Q: What does r2SCAN give for clausthalite (PbSe) (at 4 GPa)?
A: The cell length a is 6.043 Å, the density is 8.616 g/cm³, the mean nearest-neighbour (NN) spacing is 3.021 Å, the shortest center-to-vertex distance in the Se coordination polyhedron is 3.021 Å, the longest Se bond length in the first coordination shell is 3.021 Å and the (V − V0)/V0 is -6.462 %.
In the lab, PbSe (halite, Fm-3m) at ambient pressure shows a = 6.124 Å (298 K). In the lab, PbSe (rock salt, Fm-3m) at ambient pressure shows a density of 8.26 g/cm³.

Task: estimate the LDA result for Zn2GaAl3O8 in Cm, No. 8.
Answer: cell length a 16.95 Å, length of lattice vector b 3.066 Å, c lattice constant 5.310 Å, density 4.954 g/cm³, mean nearest-neighbour (NN) spacing 1.887 Å and ∠(a, c) of the conventional cell 96.00 degrees

Task: estimate the PBE result for Si8C7Ge in Pm.
Answer: cell length a 7.659 Å, length of lattice vector b 3.149 Å, c lattice constant 7.668 Å, density 3.429 g/cm³, mean nearest-neighbour (NN) spacing 1.924 Å and ∠(a, c) of the conventional cell 92.91 degrees

Task: estimate the PBE result for AgPS3 in C2/m.
Answer: cell length a 10.96 Å, length of lattice vector b 7.298 Å, c lattice constant 7.753 Å, density 3.081 g/cm³, mean nearest-neighbour (NN) spacing 2.164 Å and ∠(a, c) of the conventional cell 125.2 degrees
When it is measured, a = 11.21, b = 6.998 Å (X-ray diffraction, on the paper's own axes).